First-principles data

Within DFT-PBE, Sc2Pt (space group Fddd) is found to have a calculated band gap of 0.0 eV.

AgSnSbTe3 (space group Imm2, No. 44) was studied in r2SCAN+rVV10, where its calculated band gap equals 0.0 eV.

Within rev-vdW-DF2, Pt3Bi4Te2 (space group P31m, No. 157) is found to have a calculated band gap of 0.0 eV.

Within r2SCANh, SrAcCuH6 (space group P3m1) is found to have a calculated band gap of 1.6 eV.

Within DFT-HSE06, CdTe2 (space group P-421m) is found to have a calculated band gap of 1.5 eV. As measured, CdTe2 (Pa-3) has a band gap of 1.08 eV (film, indirect gap).

Tl2Cd2ICl5 (space group Imm2) was studied in DFT-HSE06, where its calculated band gap equals 2.7 eV.

Within r2SCAN+D4, (C6H8O4)(Br2) (space group P-1, No. 2) is found to have a calculated band gap of 2.4 eV.

WFeSn (space group F-43m) was studied in DFT-HSE06, where its calculated band gap equals 0.9 eV.